First-principles data

Experiment gives BaAu (Pnma) a volume of 32.83 Å³/atom (diffraction). When orthorhombic BaAu (Pnma, no. 62) is calculated with r²SCAN, the atomic volume is 33.5 A^3/atom. Experimentally, NbSe2 (R3m) has a volume of 21.62 Å³/atom (diffraction). We ran r2SCAN+rVV10 on 3R-NbSe₂ (spin polarisation off) and found that its atomic volume is 22.3 A^3/atom. We ran SCAN on hexagonal LiTaO₂ (P6₃/mmc, no. 194) and found that its atomic volume is 9.4 A^3/atom. When monoclinic Ca₅MgO₆ (C2/m, no. 12) is calculated with r²SCAN, the atomic volume is 13.1 A^3/atom. We ran r²SCAN on tetragonal K₂SiTe₅ (I4/mcm, no. 140) and found that its atomic volume is 34.8 A^3/atom. We ran HSEsol on tetragonal Rb₂₄MgCd₇I₄₀ (I-4m2, no. 119) and found that its atomic volume is 43.5 A^3/atom. We ran r²SCAN on monoclinic Ba₂Sn₃S₈ (C2/m, no. 12) and found that its atomic volume is 27.8 A^3/atom. We ran r²SCAN on rhombohedral MgSnF₆ (R-3, no. 148) and found that its atomic volume is 13.4 A^3/atom. When Li4Mn3Cl10 (Cm) is calculated with r2SCAN+U+rVV10, the atomic volume is 20.8 A^3/atom. We ran r²SCAN on orthorhombic UIrGe₂ (Immm, no. 71) and found that its atomic volume is 19.3 A^3/atom. We ran r2SCAN+rVV10 on ZnInAsTe (Pmn21) and found that its atomic volume is 28.2 A^3/atom. When Rb2CdSiSe4 (I-42m) is calculated with r²SCAN, the atomic volume is 29.5 A^3/atom. We ran r²SCAN on monoclinic ScHf₆N (C2/c, no. 15) and found that its atomic volume is 20.1 A^3/atom. We ran r²SCAN on hexagonal Hf₁₀In₃Sb₃ (P-62m, no. 189) and found that its atomic volume is 21.7 A^3/atom. Experimentally, Pt7Cu (Fm-3m) has a volume of 14.77 Å³/atom (diffraction). When cubic Pt₇Cu (Fm-3m, no. 225) is calculated with r²SCAN, the atomic volume is 14.9 A^3/atom. In experiments on CsCuO (Cmcm), the volume is 25.60 Å³/atom (diffraction). We ran r²SCAN on orthorhombic CsCuO (Cmcm, no. 63) and found that its atomic volume is 26.1 A^3/atom. We ran LDA on Ti5Si (R32) and found that its atomic volume is 15.2 A^3/atom. When monoclinic Sr₈Mn₄Ge₇SiO₄S₂₄ (Cm, no. 8) is calculated with r²SCAN, the atomic volume is 23.5 A^3/atom. When monoclinic Al₃₁Ge₁₆BiTe₁₆ (P2, no. 3) is calculated with HSEsol, the atomic volume is 26.5 A^3/atom. We ran r²SCAN on orthorhombic K₂SnBi (Pbcm, no. 57) and found that its atomic volume is 37.4 A^3/atom. When K3Au3Br8 (C2/c) is calculated with r2SCAN+rVV10, the atomic volume is 30.2 A^3/atom. We ran r2SCANh on tetragonal Ag₁₆Ga₇Al₈AsS₃₂ (I-4, no. 82) and found that its atomic volume is 21.5 A^3/atom. We ran r2SCAN+rVV10 on orthorhombic SrErAuSe₃ (Cmcm, no. 63) and found that its atomic volume is 24.6 A^3/atom. When monoclinic La₄YTe₇ (C2/m, no. 12) is calculated with r2SCAN+rVV10, the atomic volume is 35.5 A^3/atom.